Simulation summary

Within DFT (r2SCAN), rhombohedral Sc₂K₂Se₃ (R3̄m) (spin-orbit: if heavy) is found to have an electrical resistivity due to phonon scattering at 300 K along the least resistive direction of 17.27 micro-ohm cm, a resistivity anisotropy ρ_max/ρ_min of 28.45, a r2SCAN Ziman electron-phonon resistivity at 77 K, SOC-corrected where applicable of 3.99 micro-ohm cm, a temperature coefficient of the phonon-limited resistivity at 300 K (r2SCAN, with any spin-orbit correction) of 0.360 % per K, a Drude relaxation time at 300 K (r2SCAN, with any spin-orbit correction) of 25.1 fs and a plasma frequency (r2SCAN, with any SOC correction) of 2.77 eV.
Pa2GeSi5 (P4/mmm) was studied in r2SCAN, intrinsic part, bands filled at 300 K, where its intrinsic spin Hall conductivity calculated with r²SCAN equals -444 ħ/e S/cm and its collinear spin Hall conductivity from r2SCAN with spins parallel to the spin current equals 25 ħ/e S/cm.
cubic ordered Hf₀.₅Zr₀.₅Os (Fm3̄m) was studied in DFT (r2SCAN), where its total magnetic moment per atom equals 0.00 μ_B/atom.
tetragonal Ba₂SiSb₄ (I4̄2d) (temperature: 300) was studied in DFT (r2SCAN), where its LTC in the direction of easiest heat flow at 300 K from the phonon Boltzmann equation at the r2SCAN level equals 0.55 W/m-K, its Tr(κ_L)/3 of the isotopically pure material at 300 K (BTE, r2SCAN functional) equals 0.55 W/m-K, its 4-phonon to total scattering rate ratio for heat-carrying modes (phonon BTE, r2SCAN, 300 K) equals 9.4 %, its mean free path above which phonons carry half of the heat at 300 K (Boltzmann transport, r²SCAN) equals 13.5 nm, its r2SCAN phonon thermal conductivity in the a direction at 300 K from Boltzmann transport theory equals 0.54 W/m-K and its phonon thermal conductivity along b at 300 K from r²SCAN Boltzmann transport calculations equals 0.54 W/m-K.
tetragonal Al₂HgGeAs₄ (I4̄2m) (temperature: 300, grain: 50) was studied in Boltzmann equation in PET-MAD, on a structure that the potential relaxed and DFT didn't, where its relative coherence contribution to the lattice thermal conductivity at 300 K (BTE, machine-learned potential) equals 1.05 %, its four-phonon scattering rate normalized to the total rate for heat-carrying phonons at 300 K (BTE with MLP force constants) equals 13.5 %, its MLIP-BTE mean free path Λ_50 at 50% thermal conductivity accumulation at 300 K equals 137.8 nm, its MLIP lattice thermal conductivity in the a direction at 300 K from the phonon BTE equals 8.66 W/m-K, its b-axis lattice thermal conductivity at 300 K (machine-learned interatomic potential, phonon BTE) equals 8.66 W/m-K and its lattice thermal conductivity along [001] at 300 K obtained by solving the BTE with MLIP force constants equals 7.10 W/m-K.
Within r2SCAN+U with independent particles and HSE06's gap, at long wavelengths, rhombohedral Ni₃GeO₆ (R3) (gap: HSE06, wavelength: 589, thickness: 500) is found to have a static refractive index in the independent-particle approximation of 2.69 and a long-wavelength birefringence in the independent-particle approximation of 0.092.
thortveitite-type In₂Ge₂O₇ was studied in hybrid DFT (HSE06), where its calculated band gap E_g equals 3.89 eV. When it is measured, the band gap is 4.43 eV.
monoclinic HfB₂O₅ (P2₁) was studied in DFT (r2SCAN), where its average volume per atom equals 9.0 A^3/atom.
lithium niobite (NbLiO₂) was studied in DFT (r2SCAN), where its r2SCAN phonon thermal conductivity in the a direction at 300 K from Boltzmann transport theory equals 27.82 W/m-K, its phonon thermal conductivity along b at 300 K from r²SCAN Boltzmann transport calculations equals 27.82 W/m-K, its lattice thermal conductivity κ_L in the c direction at 300 K from the phonon BTE with the r2SCAN functional equals 5.34 W/m-K, its mean free path above which phonons carry half of the heat at 300 K (Boltzmann transport, r²SCAN) equals 21.5 nm, its Tr(κ_L)/3 of the isotopically pure material at 300 K (BTE, r2SCAN functional) equals 20.63 W/m-K and its 4-phonon to total scattering rate ratio for heat-carrying modes (phonon BTE, r2SCAN, 300 K) equals 15.0 %.
Within DFT (r2SCAN), Mg8CuAg2In3 (P4/mmm) is found to have an average volume per atom of 20.4 A^3/atom.
Sb4Se5S (P21) was studied in r2SCAN+rVV10, where its crystal density equals 5.35 g/cm3, its energy relative to competing phases equals 34 meV atom⁻¹ and its atomisation energy per atom equals 3.04 eV/atom.
Within DFT (r2SCAN), hexagonal Ti₂SiC (P6₃/mmc) is found to have a crystal density of 4.38 g/cm3, an energy relative to competing phases of 34 meV atom⁻¹, an atomisation energy per atom of 6.27 eV/atom and a DOS at the Fermi level of 0.40 per eV per atom.
Within DFT (r2SCAN), rhombohedral RuPd₃O₈ (R3̄m) (remark: the magnetic order is undecided) is found to have a maximum magnetic moment on an individual atom of 1.21 μ_B, a saturation magnetic polarisation J_s of 0.15 T and a ferromagnetic stabilization energy relative to the lowest competing magnetic order of -1 meV per magnetic atom.
Within hybrid DFT (HSE06), Bi2Si2O7 (P21/c) is found to have a calculated smallest direct gap of 5.07 eV.
Within r2SCAN+rVV10, orthorhombic RhPrO₃ (Pnma) is found to have an average volume per atom of 12.2 A^3/atom. In experiments on RhPrO3 (Pnma), the volume is 12.13 Å³/atom (294 K, diffraction).
orthorhombic LaScO3 (Pnma) was studied in DFT (r2SCAN), where its crystal density equals 5.78 g/cm3, its energy relative to competing phases equals -63 meV atom⁻¹ and its atomisation energy per atom equals 7.13 eV/atom. When LaScO3 (Pnma) is measured, the density is 5.786 g/cm³ (perovskite, from unit-cell volume).
Within DFT (PBEsol), TcAl2 (P6222) is found to have an electrical resistivity due to phonon scattering at 300 K along the least resistive direction of 37.73 micro-ohm cm, a resistivity anisotropy ρ_max/ρ_min of 1.59, a Ziman resistivity ρ_e-ph at T = 77 K of 6.21 micro-ohm cm, a phonon-limited temperature coefficient of resistivity α (300 K) of 0.387 % per K, an electron mean free time in the Drude model at 300 K of 12.6 fs and a DFT-PBEsol intraband plasma frequency of 2.79 eV.
tetragonal TiPtO₄ (I4₁md) (temperature: 300, mass of: Ti, mass: 195.1) was studied in Boltzmann equation in r2SCAN+U, with Ti's mass set to 195.1, where its average lattice thermal conductivity at 300 K (BTE, r2SCAN+U) with the atomic mass of one element changed equals 11.93 W/m-K, its largest principal value of the r2SCAN+U BTE lattice thermal conductivity tensor at 300 K after mass substitution on one element equals 13.77 W/m-K, its minimum over directions of the lattice thermal conductivity κ_l at 300 K from r2SCAN+U Boltzmann transport with mass substitution on one element equals 11.01 W/m-K, its max/min anisotropy of κ_lat at 300 K from the r2SCAN+U phonon BTE with mass substitution on one element equals 1.25, its r2SCAN+U BTE mean phonon thermal conductivity κ_ph at 300 K with no isotope disorder and the mass of one element substituted equals 12.13 W/m-K and its r2SCAN+U BTE mode-averaged phonon linewidth normalized by frequency at 300 K with mass substitution on one element equals 1.15 %.
Mn4Sb2S7 (P-1) was studied in r2SCAN+rVV10, where its crystal density equals 4.46 g/cm3, its energy relative to competing phases equals 47 meV atom⁻¹ and its atomisation energy per atom equals 3.91 eV/atom.
Within r2SCAN, of the electrons alone, at long wavelengths, InGeSiAs (Pmn21) is found to have a birefringence δ of 0.164 and an index of refraction (n) of 3.641.
rhombohedral AuPt₆IrTm₆ (R3̄) was studied in DFT (r2SCAN), where its average volume per atom equals 19.6 A^3/atom.
Within G0W0 with the Bethe-Salpeter equation (from r2SCAN), trigonal Mg₂CaP₂ (P3̄m1) is found to have a lowest direct excitonic transition energy from G₀W₀ and the Bethe–Salpeter equation of 3.38 eV and a calculated binding energy of the exciton associated with the optical gap of 0.23 eV.
A (001) slab of monoclinic Be₂AcSmO₅ (C2) (another cut) was studied in DFT (r2SCAN), where its E_surf equals 1.35 J/m².
wurtzite-derived Mg₂SbN₃ was studied in DFT (r2SCAN), where its average volume per atom equals 13.5 A^3/atom.